First-principles data

| Formula | Symmetry | Method | Mean atomic volume [Å3/atom] | measured |
|---|---|---|---|---|
| orthorhombic lutetium actinium sulfide LuAcS₃ | Cmcm | r2SCAN | 24.8 | - |
| monoclinic Pd₈SiSb₂ | C2/m | r2SCAN | 16.1 | - |
| monoclinic Ni-Ru-Rh compound Ni₂Ru₂Rh | C2/m | r2SCAN | 12.4 | - |
| Ba6Sr2Au | Fm-3m | r2SCAN | 59.9 | - |
| monoclinic sodium lanthanum plutonium selenide Na₂LaPuSe₄ | P2/m | r²SCAN+rVV10 | 27.2 | - |
| rhombohedral Y-Cu-Zn-Ga compound YCu₄ZnGa₂ | R3̄m | r2SCAN | 15.2 | - |
| orthorhombic Ca-Pt-Au compound Ca₃PtAu₂ | Cmmm | r2SCAN | 22.6 | - |
| orthorhombic cesium strontium plutonium chloride CsSr₂PuCl₈ | Pmmm | r²SCAN+rVV10 | 29.6 | - |
| monoclinic strontium indium phosphide Sr₆In₂P | P2₁/c | r2SCAN | 40.4 | - |
| tetragonal Mo-Zn-Sn compound MoZnSn₄ | I4/mcm | r2SCAN | 22.1 | - |
| LaPt3Al2 | P6/mmm | r2SCAN | 18.1 | - |
| tetragonal cerium nickel arsenide CeNi₂As₂ | P4/nmm | r2SCAN | 16.6 | - |
| Co4ZnGa11 | P2/m | r2SCAN | 15.2 | - |
| NiAuBi | F-43m | r2SCAN | 19.8 | - |
| Zr2Pt3Zn | P4mm | r2SCAN | 17.4 | - |
| orthorhombic thorium osmium boride ThOs₂B₂ | Fddd | r2SCAN | 15.2 | - |
| Ba3Sr2Pt2 | C2/m | r2SCAN | 39.2 | - |
| Na2HgGeBr6 | R3 | r²SCAN+rVV10 | 30.0 | - |
| triclinic RbBrCl₄ | P1̄ | r²SCAN+rVV10 | 30.9 | - |
| SrCu3Au2 | P6/mmm | r2SCAN | 18.0 | - |
| monoclinic Sc₆GeTe₃S₂ | C2/m | r2SCAN | 22.0 | - |
| rhombohedral Hf-V-Fe compound Hf₃VFe₈ | R3m | r2SCAN | 14.1 | - |
| monoclinic CdSnSbP | Cc | r²SCAN+rVV10 | 29.4 | - |
| monoclinic C₆H₁₀O₃ | C2/c | r²SCAN+rVV10 | 7.7 | volume = 8.58 Å³/atom (293 K, diffraction) |